DFT results

r²SCAN run on HgCd3STe3 (P3m1), on the lattice of HgZn3STe3 finished: theoretical smallest direct gap = 0.351 eV
r2SCANh run on stannite Cu2ZnSnS4 finished: theoretical smallest direct gap = 1.071 eV
HSE06 run on Be4 Cd3 S6 Se1 (R3m) finished: theoretical smallest direct gap = 2.871 eV
GLLB-SC run on Cu3 S2 Ta1 Te2 (Cmm2) finished: theoretical smallest direct gap = 2.437 eV
HSE06 run on Ti4Pt4PbSi3 (I-42m), on the lattice of Ti4Pt4GeSi3 finished: theoretical smallest direct gap = 1.553 eV
HSE06 run on monoclinic HfO2, shear strain of +2.25% between the [001] and [010] directions finished: theoretical smallest direct gap = 5.705 eV [measured: unstrained HfO2 (monoclinic, P21/c): smallest direct gap 5.61 eV (powder, 300 K, diffuse reflectance)]
r2SCAN0+SOC run on Br3 Cd1 Cl3 Rb1 Sb1 (P1), uniaxial strain ∥ [100]: -1.6% finished: theoretical smallest direct gap = 4.558 eV
WC run on Al1 B1 N2 (Pmc21), -0.5% isotropic strain within the (001) plane finished: theoretical smallest direct gap = 4.678 eV
r2SCAN50 run on Ag2 Se3 Si1 (P21/c), uniaxial strain ∥ [010]: -2.4% finished: theoretical smallest direct gap = 4.493 eV
DD-RSH-CAM run on Ac1 Hg1 I1 O6 (P312), +1% isotropic strain within the (10-10) plane finished: theoretical smallest direct gap = 4.744 eV
r²SCAN run on Ga2AlP2As (Cm), +0.8% uniaxial strain along [100] finished: theoretical smallest direct gap = 1.760 eV
revTPSS run on ordered In0.25Ga0.25Al0.5N (R-3m), +2% (0001) biaxial strain, out-of-plane dimension fixed finished: theoretical smallest direct gap = 2.330 eV